PBEsol gives Fe at a substitutional site (Fe_Ag) in fcc Ag (substitution level 1/27) an a of 4.038 angstrom, an average bond length at the dopant site (12 nearest neighbors) of 2.826 angstrom and a relative change in volume per atom of -0.859 %. LDA predicts that neutral antisite Al on the Zr sublattice (Al_Zr) (8-fold site) in Zr4Al3 (Cmmm) (28-atom host supercell, Al-rich regime) (remark: doubtful: it includes the strain energy of another functional's geometry) has a formation enthalpy of 0.16 eV. PBE+D3 gives a sheet of Al5GaSe3S3 (remark: doubtful) a conduction band minimum below the vacuum level of 3.55 eV. PBEsol predicts that a (0 1 0)-oriented YSc3InN5 surface (Imm2) (6.9 Å thick film) has a mean distance to the closest neighbouring atom of 2.242 angstrom, a height difference between the highest and lowest nuclei in the film of 4.658 angstrom and a shortest interatomic distance of 2.149 angstrom. PBEsol gives alpha-PbF2 (Pnma) a volume per atom of 15.7 A^3/atom. Measurements on it find a volume of 15.91 Å³/atom (diffraction). PBEsol predicts that HgTe (F-43m) has a volume per atom of 34.5 A^3/atom. Measurements on it find a volume of 33.50 Å³/atom (diffraction). PBE+D3(BJ) gives Hf2ZrSe3Te3 (Cm) a mean spacing of neighbouring layers of 6.389 angstrom. PBEsol predicts that BaPbTi2O6 (I4mm) has a heat of formation of -2.82 eV/atom. r2SCAN predicts that a neutral Be-on-Hf antisite in Be5Hf (P6/mmm) (54-atom cell) has a near-Fermi-level density of states (DOS, window half-width ≈ 0.4 eV) of 0.228 states/eV per atom. PBEsol gives a (11-20)-oriented InGaNSb surface (R3m) (3.9 Å thick film) a theoretical band gap of 1.44 eV. r2SCAN gives neutral antisite Te on the Pb sublattice (Te_Pb) (site 2 of 4) in Pb4CdSTe4 (Cm) (30-atom cell, μi = μi(pure element)) a formation enthalpy of 2.02 eV. PBE gives a neutral vacancy on the Pt sublattice (V_Pt) (5-fold site) in MoPt2Si3 (Pmc21) (24-atom cell, μi = μi(pure element)) (remark: doubtful: it includes the strain energy of another functional's geometry) a formation enthalpy of 2.21 eV. PBEsol predicts that SiCO4 (P1) (remark: doubtful) has a directional harmonic mean hole mass ⟨1/mh*⟩⁻¹ of 4.000 m₀. revPBE+D3(BJ) gives In2BAlN4 (I-4) a theoretical Eg^dir of 1.617 eV. PBEsol predicts that a (0 1 0)-oriented ordered InBr0.5I0.5 surface (Amm2) (4.6 Å thick film) has a mean distance to the closest neighbouring atom of 3.010 angstrom, a height difference between the highest and lowest nuclei in the film of 2.960 angstrom and a shortest interatomic distance of 2.949 angstrom. PBEsol gives In-site Si (Si_In) (site 1 of 2) in ordered In0.5Ga0.5P (P3m1) (substitution level 1/8) an a of 7.988 angstrom, a c of 6.459 angstrom, an average bond length at the dopant site (4 nearest neighbors) of 2.305 angstrom and a relative change in volume per atom of -1.712 %. rev-vdW-DF2 predicts that a neutral H interstitial (H_i) in Sc2Ge2Te5 (P-3m1) (36-atom cell, μi = μi(pure element)) has a formation enthalpy of 2.10 eV. HSE06@PBE predicts that a (11-20)-oriented NaNCO surface (R3m) (5.2 Å thick film) has a theoretical band gap of 5.71 eV. SCAN gives LiY3S3TeSe (P-6) an alloy formation enthalpy from the P-62m parent compounds LiY3S3Se2 and LiY3S3Te2 of -3.681 meV per atom. PBEsol gives a (11-20)-oriented GaAlO3 surface (R-3) (9.8 Å thick film) a mean distance to the closest neighbouring atom of 1.853 angstrom, a height difference between the highest and lowest nuclei in the film of 9.324 angstrom and a shortest interatomic distance of 1.757 angstrom. r2SCAN gives neutral antisite Pb on the I sublattice (Pb_I) (4-fold site) in Li4PbSe2I2 (P4/mmm) (36-atom cell, μi = μi(pure element)) (remark: doubtful: it includes the strain energy of another functional's geometry) a formation enthalpy of 2.75 eV. WC predicts that a (0 0 1)-oriented rock-salt ZrN surface (Fm-3m) (11.4 Å thick film) has a near-Fermi-level density of states (DOS, window half-width ≈ 0.2 eV) of 0.343 states/eV per atom. rev-vdW-DF2 predicts that TaSnS3Se (Pm) has a near-Fermi-level density of states (DOS, window half-width ≈ 0.2 eV) of 0.385 states/eV per atom. r2SCAN gives CuGaS2 (R-3m) an a of 3.527 angstrom and a c of 17.40 angstrom.